When the (100) surface of BiCoS (space group P213) is calculated with r2SCAN (remark: on (100), next to Bi and Co), the dissociative chemisorption energy of H₂ with fragments on neighbouring sites at the r²SCAN level is 0.21 eV.

We ran band alignment (HSE06, as a correction to r2SCAN+rVV10) on cubic Cs₂AgScF₆ (110) (space group Fm-3m) (against: InP) (remark: about 1.6 eV less on a face of like energy) and found that its VBO for holes coming from InP (HSE06, most stable face) is 1.82 eV and its minimum band offset relative to InP (HSE06) is 1.82 eV.

When rhombohedral LuHf₂Os₆ (space group R-3m) is calculated with r2SCAN, the atomic volume is 16.8 Å³ per atom.

When rhombohedral ZnAlPSe (space group R3m) is calculated with HSE06, the theoretical smallest direct gap is 3.17 eV and the theoretical band gap with SOC is 2.81 eV.

When tetragonal BaW₄B₄ (space group I-42m) is calculated with r2SCAN, the enthalpy of formation is -0.08 eV/atom.

When tetragonal Li₇BiS₂ (space group I4/mmm) is calculated with HSE06 with spin-orbit coupling, the theoretical band-gap energy is 0.77 eV.

When orthorhombic Mg₃Cu₃Ga₈ (space group Immm) is calculated with r2SCAN, the G is 36 GPa and the modulus of elasticity in tension is 95 GPa.

We ran r2SCAN on ThTiO4 (space group I41/a) and found that its enthalpy of formation is -3.74 eV/atom.

When KSr2CuO3 (space group Pmma) is calculated with r2SCAN, the G is 39 GPa and the modulus of elasticity in tension is 98 GPa.

We ran r2SCAN+rVV10 on GdSc30NbTe16S32 (space group P1) and found that its incompressibility is 56 GPa.

When monoclinic Ba₂Cu₂ThSe₅ (space group C2/m) is calculated with r2SCAN, the G is 25 GPa and the modulus of elasticity in tension is 64 GPa.

When tetragonal Ni₃Au₂Al₄ (space group I4/mmm) is calculated with r2SCAN, the enthalpy of formation is -0.54 eV/atom.

When hexagonal CsSc₆Mg₆B₁₈ (space group P-62m) is calculated with r2SCAN+rVV10, the atomic volume is 14.7 Å³ per atom.

When orthorhombic Sc₂Fe₂RuAl (space group Cmcm) is calculated with r2SCAN, the atomic volume is 15.8 Å³ per atom.

We ran r2SCAN on tetragonal AlZr₂SiTe₂ (space group P-4m2) and found that its G is 31 GPa and its modulus of elasticity in tension is 73 GPa.

We ran r2SCAN on tetragonal La₅Pd₃ (space group I4/mcm) and found that its density is 7.51 g/cc, its formation energy ΔE_cp relative to the most competing phases is 77 meV per atom, its E_coh is 4.57 eV/atom and its N(E_F) is 1.20 per eV per atom.

When trigonal InTh₂N₃ (space group P3m1) is calculated with r2SCAN, the magnetization M is 0.00 μB per atom.

We ran r2SCAN+rVV10 on tetragonal Ba₂Bi (110) (space group I4/mmm) (remark: perhaps lowered by a distortion) and found that its specific surface energy is 0.45 J/m².

We ran r2SCAN on monoclinic B₇C₂N₇ (space group Cm) and found that its theoretical band-gap energy is 2.21 eV.

When cubic Ga₄Ge₉P₁₀Te₃ (space group Pm-3) is calculated with r2SCAN+rVV10, the density is 5.03 g/cc, the formation energy ΔE_cp relative to the most competing phases is 78 meV per atom and the E_coh is 3.63 eV/atom.

When rhombohedral Sc₄Zr₃WN₈ (space group R-3m) is calculated with r2SCAN, the incompressibility is 250 GPa.

When rhombohedral Ba₃Sb₂O₈ (space group R-3m) is calculated with r2SCAN, the atomic volume is 17.6 Å³ per atom.

We ran r2SCAN on Ni6GeAs2 (space group P-62m) and found that its theoretical band-gap energy is 0.00 eV.

When orthorhombic calcium gallate (110) (space group Pna2₁) is calculated with r2SCAN, the valence band maximum below the vacuum level is 6.09 eV.

We ran r2SCAN+rVV10 on trigonal thallium(I) telluride (space group P-3m1) and found that its magnetization M is 0.00 μB per atom.

When the (001) surface of Co5Au2Ga2 (space group I4/mmm) (slab: large) is calculated with r2SCAN, the energy of adsorption of COOH (r²SCAN meta-GGA) is -0.32 eV, the energy of adsorption of HCOO (r²SCAN meta-GGA) is -0.42 eV and the adsorption energy of COOH relative to that of HCOO at the r²SCAN level is 0.09 eV.

We ran r2SCAN on hexagonal Li₂ZnSi (space group P6₃/mmc) and found that its atomic volume is 15.6 Å³ per atom. Measurements on Li2ZnSi (P-3m1) find a volume of 16.06 Å³/atom (diffraction).

We ran r2SCAN on orthorhombic magnesium aluminate (space group Imma) and found that its density is 3.60 g/cc and its E_coh is 6.12 eV/atom. Experimentally, MgAl2O4 (Fd-3m) has a cohesive energy of 6.101 eV per atom. Experimentally, MgAl2O4 (spinel, Fd-3m) has a density of 3.58 g/cm³ (transparent ceramic).

When cubic ordered Sn₀.₅Si₀.₅I₄ (302) (space group P2₁3) is calculated with r2SCAN+rVV10, the specific surface energy is 0.12 J/m².

When La3Cu4Sn4 (space group Immm) is calculated with r2SCAN, the theoretical band-gap energy is 0.00 eV.

We ran r2SCAN+rVV10 on tetragonal La₂Pt₂In (space group P4/mbm) and found that its density is 10.65 g/cc, its formation energy ΔE_cp relative to the most competing phases is 13 meV per atom, its E_coh is 5.81 eV/atom and its N(E_F) is 0.59 per eV per atom.

We ran r2SCAN on rhombohedral RbHf₄N₅ (space group R3m) and found that its G is 107 GPa and its modulus of elasticity in tension is 266 GPa.